TiZnCu2S4 (#121) was studied in vdW-DF-cx, where its average volume per atom equals 19 Å³/atom. Within LDA, orthorhombic Cr$_3$AlB$_4$ (Pmmm) is found to have an average volume per atom of 8 Å³/atom. Experimentally, Cr3AlB4 (Pmmm) has a volume of 8.83 Å³/atom (diffraction). orthorhombic SbTe$_2$I (Pmma) was studied in PBEsol, where its average volume per atom equals 35 Å³/atom. HCdOBr (P63mc) was studied in SCAN, where its average volume per atom equals 16 Å³/atom. rock-salt SnAs (Fm-3m) was studied in r²SCAN, where its average volume per atom equals 24 Å³/atom. Within TPSS, trigonal WSiC$_2$ (P3m1) is found to have an average volume per atom of 12 Å³/atom. Within PBE+D3(BJ), rhombohedral InGaPAs (R3m) is found to have an average volume per atom of 25 Å³/atom. Within PBE, Ta2W2CN3 (P4/mmm) (at 8 GPa) is found to have an average volume per atom of 10 Å³/atom.